Calculated properties

[PBE] CaP₄Pd₄Ti (space group #12): density of states N(E) averaged over approximately EF ± 0.2 eV = 0.514 states/eV per atom
[AM05] Co₅NiTi₄ (space group #123): density of states N(E) averaged over approximately EF ± 0.2 eV = 1.169 states/eV per atom, near-EF spin polarization = -14.02 %, highest spin moment of any atom = 0.342 Bohr magnetons
[PW91] B₂FeNi (space group #38), ε_biax = -1.5% in the (001) plane: density of states N(E) averaged over approximately EF ± 0.2 eV = 0.425 states/eV per atom, Fermi-surface average of vF = 3.220 10⁵ m/s, near-EF spin polarization = 7.02 %, highest spin moment of any atom = 0.979 Bohr magnetons
[PBEsol] shandite-type Pb₂Rh₃Se₂, under 4 GPa: density of states N(E) averaged over approximately EF ± 0.2 eV = 0.458 states/eV per atom, m.p. = 1153 K; vs experiment: Pb2Rh3Se2 (R-3m) at ambient pressure: melting point = 1121 K (powder, DTA peak in sealed silica ampoule)
[PBEsol] MoS₆TaV₂ (space group #146) (remark: doubtful): density of states N(E) averaged over approximately EF ± 0.2 eV = 0.620 states/eV per atom, near-EF spin polarization = 15.10 %, highest spin moment of any atom = 1.523 Bohr magnetons
[SCAN] As₂InPZn₃ (space group #187): density of states N(E) averaged over approximately EF ± 0.2 eV = 0.403 states/eV per atom
[PBE] TaMoS4 (space group P-6m2), at 6 GPa: density of states N(E) averaged over approximately EF ± 0.2 eV = 0.401 states/eV per atom
[PBE] R8 Ge (space group R-3): density of states N(E) averaged over approximately EF ± 0.2 eV = 0.141 states/eV per atom, GH = 39.39 GPa, VRH Young's modulus = 95.56 GPa, relative total energy (P43212 phase taken as zero) = -0.52 meV per atom, ν (Hill average) = 0.213, hardness (Vickers, empirical estimate) = 5.948 GPa; vs experiment: Ge (Fd-3m): Young's modulus = 128 GPa; Ge (cubic, Fd-3m): Poisson's ratio = 0.278; Ge (diamond cubic, Fd-3m): shear modulus = 52 GPa (300 K, square root of c44(c11-c12)/2 from single-crystal constants); Ge (diamond, Fd-3m): Knoop hardness = 780 kgf/mm² (300 K)
[PBEsol] Cu₂In₂SbSn (space group #115), ε_biax = +1.5% in the (001) plane: density of states N(E) averaged over approximately EF ± 0.2 eV = 0.339 states/eV per atom, E_strained − E_unstrained = 3.656 meV per atom, mean biaxial stress (tension positive) = 2.096 GPa
[LDA] RuFe2Ni (space group P4/mmm), at 15 GPa: density of states N(E) averaged over approximately EF ± 0.2 eV = 1.236 states/eV per atom, near-EF spin polarization = 2.17 %, highest spin moment of any atom = 1.955 Bohr magnetons
[PBE] C₃MoTa₂ (space group #139), -3% uniaxial deformation along [100]: density of states N(E) averaged over approximately EF ± 0.2 eV = 0.381 states/eV per atom, E_strained − E_unstrained = 15.51 meV per atom, σ_uniaxial (tensile > 0) = -15.13 GPa
[TPSS] MoN₂Zr (space group #166), under 20 GPa: density of states N(E) averaged over approximately EF ± 0.2 eV = 0.486 states/eV per atom, Fermi-surface average of vF = 5.168 10⁵ m/s